First-principles data

When InLaSiGe (space group P3m1) is calculated with DFT (LDA), the volume is 23.0 Å³ per atom. We ran DFT (r2SCAN) on PbGeTe4 (space group I422) and found that its volume is 31.3 Å³ per atom. We ran MACE-MPA-0+D3(BJ) (machine-learned potential) on HfZrTi2S8 (space group P3m1) (-3% uniaxial strain along [11-20]) and found that its volume is 20.1 Å³ per atom. We ran DFT-PBEsol on ZnMoN2 (zinc molybdenum nitride) (space group P6_3/mmc) (+0.5% biaxial strain in the (0001) plane) and found that its volume is 9.7 Å³ per atom. When SbAs3N4O4 (space group P1) is calculated with DFT (LDA), the volume is 15.4 Å³ per atom. We ran SOGGA11 on Al2Au2SSe3 (space group C2) (remark: doubtful: it relaxed to a cell whose proportions differ from the given one's by over 8%) and found that its volume is 29.8 Å³ per atom. We ran PET-OMat-S+D3(BJ) (machine-learned potential) on Mg4SeTe3 (space group I-42m) (+0.8% biaxial strain in the (001) plane) and found that its volume is 31.2 Å³ per atom. We ran AM05 on the Cu-Ag-Zn compound CuAgZn2 (space group Fm-3m) and found that its volume is 13.8 Å³ per atom. When rubidium cadmium chloride (space group P6_3/mmc) (-0.75% biaxial strain in the (10-10) plane) is calculated with DFT-PBEsol, the volume is 28.1 Å³ per atom. In experiments on unstrained RbCdCl3 (Pnma), the volume is 26.90 Å³/atom (diffraction). When Ga2InN2As (space group P3m1) (+2.4% biaxial strain in the (10-10) plane) is calculated with hybrid DFT (HSE06), the volume is 16.7 Å³ per atom. When GdOF (space group P4/nmm) is calculated with DFT (r2SCAN), the volume is 12.2 Å³ per atom. We ran optPBE-vdW on Sn2STeSe2 (space group Cm) and found that its volume is 36.2 Å³ per atom. We ran r2SCAN+rVV10 on Si2CN4 (space group Aea2) (-1.2% uniaxial strain along [100]) and found that its volume is 13.0 Å³ per atom. When Al4NP2Sb (space group P-4m2) (+0.8% biaxial strain in the (110) plane) is calculated with MACE-MPA-0 (machine-learned potential), the volume is 19.4 Å³ per atom. When Sr2Si2AsP3 (space group C2) is calculated with DFT-PBEsol, the volume is 22.9 Å³ per atom. We ran DFT-PBEsol on tellurium dioxide (space group Fdd2) (-1% uniaxial strain along [010]) (remark: doubtful: it relaxed to a cell whose proportions differ from the given one's by over 8%) and found that its volume is 15.4 Å³ per atom. Experiment gives unstrained TeO2 (P41212) a volume of 14.70 Å³/atom (diffraction).